DFT results

PBEsol gives PbSi₂ (space group No. 119) (remark: doubtful) an average DOS within approximately ±0.2 eV of the Fermi level of 0.078 states/eV per atom. PBEsol gives AuBi (space group No. 123) an average DOS within approximately ±0.4 eV of the Fermi level of 0.420 states/eV per atom, a direction-averaged Drude plasma frequency of 8.480 eV, an ab-plane unscreened plasma frequency of 8.494 eV, a c-axis unscreened plasma energy of 8.453 eV, a ⟨ρλ⟩ (orientational average) of 8.799 10⁻¹⁶ Ω m² and a basal-plane ρλ of 8.717 10⁻¹⁶ Ω m². GFN1-xTB (tight binding) predicts that Co₂NiSi₆ (space group No. 164) (-1.2% (0001) biaxial strain) has an E_strain of 3.099 meV atom⁻¹ and an average in-plane stress (σ_xx + σ_yy)/2 (tensile > 0) of -3.008 GPa. PBEsol predicts that cubic strontium titanium oxide (+1.5% (001) biaxial strain) has a calculated lowest direct band-gap energy E_dir of 2.131 eV. Experimentally, unstrained SrTiO3 (Pm-3m) has a smallest direct gap of 3.85 eV (spectroscopic ellipsometry at room temperature). PBEsol predicts that cuprite-type argentous oxide (remark: without LO-TO splitting) has a highest optical phonon frequency at Γ of 564 1/cm. In the lab, it shows a highest zone-centre phonon of 540 cm⁻¹ (powder, 300 K, far-infrared absorption). LDA predicts that NiPt (space group No. 166) has a formation energy per atom of -0.03 eV per atom. As measured, NiPt (P4/mmm) has a formation enthalpy of -19 kJ/mol (298 K, calorimetry). vdW-DF-C09 predicts that O₆PbSnSrTi (space group No. 123) has a calculated lowest direct band-gap energy E_dir of 2.375 eV. RPBE gives a free-standing 2D crystal of Se₄TiZr (biaxial in-plane strain ε = +1%) (remark: doubtful: the gap is so narrow that the bands may be crossed or inverted) a calculated E_g of 0.11 eV. MACE-MPA-0 (machine-learned potential) gives Cr₂LaO₆Y (space group No. 146) (+2% strain along [0001], no Poisson relaxation) an E_strain of 2.974 meV atom⁻¹ and a uniaxial stress σ (positive in tension) of 3.880 GPa. PBEsol gives Cl₆Tl₂W (space group No. 225) a VRH Poisson's ratio of 0.316, a polycrystalline longitudinal sound velocity of 2.460 km/s, an aggregate shear-wave velocity V_S of 1.276 km/s and a θ_D^el of 145.3 K. SevenNet-0 (machine-learned potential) predicts that CuTaS3 (space group Pnma) (+2% biaxial strain in the (001) plane) has a V/N of 20.7 A^3/atom. In the lab, unstrained CuTaS3 (Pnma) shows a volume of 19.80 Å³/atom (diffraction). PET-OMat-S (machine-learned potential) gives hexagonal lanthanum(III) oxide (space group No. 164) (+1% (0001) biaxial strain) a V/N of 16.7 A^3/atom. When unstrained La2O3 (Ia-3) is measured, the volume is 18.62 Å³/atom (diffraction). MACE-MPA-0 (machine-learned potential) gives CNNbSi (space group No. 123) an elastic constant C44 of 43.44 GPa, a VRH Poisson's ratio of 0.354, a polycrystalline longitudinal sound velocity of 7.780 km/s, an aggregate shear-wave velocity V_S of 3.700 km/s and a θ_D^el of 563.0 K. r2SCAN gives HfO₈TiZr₂ (space group No. 21) (remark: doubtful) a direction-averaged hole mass m_h (harmonic mean) of 2.867 m_0. PBEsol gives scandium orthoaluminate (space group No. 148) (at 4.5 GPa) an effective mass of electrons of 2.42 m_0. PBE predicts that HfNbO₆Sr₂ (space group No. 87) has an average DOS within approximately ±0.2 eV of the Fermi level of 0.249 states/eV per atom.